According to r2SCAN, cubic CsHgBr3 [Pm-3m, #221] (-3% uniaxial strain along [111]) has an average volume per atom of 35.0 Å^3/atom. Experimentally, unstrained CsHgBr3 (Pm-3m) has a volume of 38.42 Å³/atom (diffraction). According to PBEsol, cubic NbO [Pm-3m, #221] (+2% biaxial strain in the (001) plane) has an average volume per atom of 12.7 Å^3/atom. When unstrained NbO (Pm-3m) is measured, the volume is 12.44 Å³/atom (diffraction). According to MACE-MPA-0+D3(BJ) (machine-learned potential), orthorhombic Ca3SiSe [Imma, #74] (-1% biaxial strain in the (001) plane) has an average volume per atom of 28.9 Å^3/atom. At the PBEsol level, La3AlO6 [Pm] (remark: doubtful: it relaxed to a cell whose proportions differ from the given one's by over 8%) shows an average volume per atom of 14.4 Å^3/atom.